Computed values

ilmenite NbLiO3 by GGA-PBE -> volume 11.4 Å³ per atom [expt.: volume 11.26 Å³/atom (diffraction)]
ordered Zr0.5Ti0.5H (space group Pmmm), neutral Ti-site vacancy (V_Ti), 32-atom cell by r²SCAN -> density of states within about 0.4 eV of the Fermi level 0.549 states/eV per atom
Sn4Au2Ag2La3 (space group Imm2) by GGA-PBEsol -> mean distance from Au to its 5 nearest neighbours 2.822 Å
W12PS11Se12, ultrathin sheet by HSE06 (remark: doubtful) -> ionization potential 5.50 eV
B2 AlCo by r²SCAN -> density of states within about 0.2 eV of the Fermi level 0.325 states/eV per atom
HfO2 (space group P4_2/nmc) by LDA -> formation energy -3.83 eV per atom [expt.: HfO2 (phase not stated): formation enthalpy -273.6 kcal/mol (298.15 K, combustion calorimetry)]
Pb4SSeTe2 (space group P-1), neutral S-on-Se antisite, 32-atom cell, from the pure elements by GGA-PBE -> formation energy 0.08 eV
ordered Sn0.5Si0.5O2 (space group Cmmm) by MACE-MPA-0+D3(BJ) (machine-learned potential) -> volume 10.1 Å³ per atom
SmPtSi3 (space group I4mm) by GGA-PBE -> net magnetic moment 1.12 μB per atom
AlGa3N3P (010) (space group Cm), 5.0 Å film by GGA-PBEsol -> ionization potential 5.41 eV
In4N2PSb (space group P1), neutral N-site vacancy (V_N) (site 1 of 2), 32-atom cell by GGA-PBE -> density of states within about 0.4 eV of the Fermi level 0.181 states/eV per atom
AlGa2AsSb2 (100) (space group Imm2), 8.6 Å film by HSE06@PBE -> ionization potential 4.99 eV
α-MoO3, ultrathin sheet, 2 layers by LDA -> calculated band gap 1.77 eV [expt.: bulk MoO3 (orthorhombic alpha-MoO3, Pnma): band gap 3.2 eV]
Ru (space group Fm-3m) by GGA-PBEsol -> bulk modulus 344 GPa [expt.: Ru (hcp, P63/mmc): bulk modulus 327 GPa]
CrB-type TaB (001), 9.4 Å film by r²SCAN -> calculated band gap 0.00 eV [expt.: bulk TaB (Cmcm): band gap 0 eV (a metal, no gap)]
ordered Ge0.25Si0.75 (11-20) (space group R3m), 5.8 Å film, hydrogen-capped by HSE06@PBE -> electron affinity 3.02 eV
SnZnSe2 (space group R3m) by GLLB-SC -> calculated band gap 1.10 eV
Ag3LiPt2H4 (space group C2) by GGA-PBEsol -> formation energy -0.06 eV per atom
NbYO4 (space group P2_1) by GGA-PBE -> lowest optical phonon at the zone centre (negative if imaginary) 97.98 cm⁻¹
Pt2HfSeS4Te (space group Cm) by r2SCAN+D3(BJ) (remark: doubtful) -> density of states within about 0.4 eV of the Fermi level 0.159 states/eV per atom
B20 NiSi (001), 4.5 Å film by LDA -> work function 4.90 eV [expt.: NiSi (Pnma): work function 4.82 eV]
ordered Sb2S1.5Se1.5 (space group Pm), S-site P (P_S) (site 5 of 6), 1 in 12 by vdW-DF-C09 -> calculated widest gap near the Fermi level 0.709 eV, calculated gap between filled and empty levels 0.000 eV [expt.: Sb2S1.5Se1.5 (alloy, Pnma): band gap 1.33 eV (nanostructure, optical absorption)]
K2WBr6 (space group Fm-3m) by GGA-PBE (remark: doubtful) -> density of states within about 0.4 eV of the Fermi level 0.762 states/eV per atom
SnHfSe2Te2 (space group Pm), ultrathin sheet, 2 layers by PBE+D3(BJ) -> density of states within about 0.2 eV of the Fermi level 0.257 states/eV per atom
AlMg4Sb (space group R-3m), neutral antisite Sb on the Mg sublattice (Sb_Mg) (10-fold site), 24-atom cell by GGA-PBEsol -> mean outward shift of the defect site's first shell of neighbours 0.020 Å, largest shift of a host atom 0.117 Å
ordered GeTe0.5Se0.5, ultrathin sheet by HSE06@PBE -> electron affinity 3.19 eV
Bi2Cs (space group Fd-3m) by GGA-PBE (remark: doubtful) -> density of states within about 0.4 eV of the Fermi level 0.599 states/eV per atom
NiCoFe2 (space group P4/mmm) by EAM (force field) -> volume 11.4 Å³ per atom
AlB2-type ScB2 (space group P6/mmm) by GGA-PBE -> density of states within about 0.4 eV of the Fermi level 0.297 states/eV per atom
ordered CdS0.25Se0.75 (space group Cm) by GGA-PBEsol -> lattice constant a 15.72 Å, lattice constant b 4.258 Å, lattice constant c 7.370 Å, density 5.476 g/cm³, mean distance to the nearest neighbour 2.580 Å, β of the conventional cell 118.0 °
ordered In0.5Ga1.5C3N6 (space group R3) by HSE06@PBE -> calculated band gap 3.06 eV
NaAgClBr (space group R3m) by GGA-PBE -> calculated smallest direct gap 2.285 eV